## TiAg intermetallic in I4₁/amd, tetragonal
DFT-HSE06 results
remark: doubtful
V/N: 17.5 Å^3/atom
observed: TiAg (P4/mmm): volume 17.17 Å³/atom (diffraction)

## Ga₂AlIn₃N₃Sb₃ in P31m, trigonal
DFT-PBEsol results
density of states N(E) averaged over approximately EF ± 0.4 eV: 0.224 states/eV per atom

## 2H-InAs, biaxial ε∥ = +0.8%, (101̄0) plane
DFT (LDA) results
total energy per atom referenced to zero strain: 1.087 meV/atom
average in-plane stress (tensile positive): 0.848 GPa

## zinc blende AlN, pressure: 12 GPa
DFT-PBEsol results
remark: doubtful
hole effective mass (harmonic mean over directions): 0.681 m₀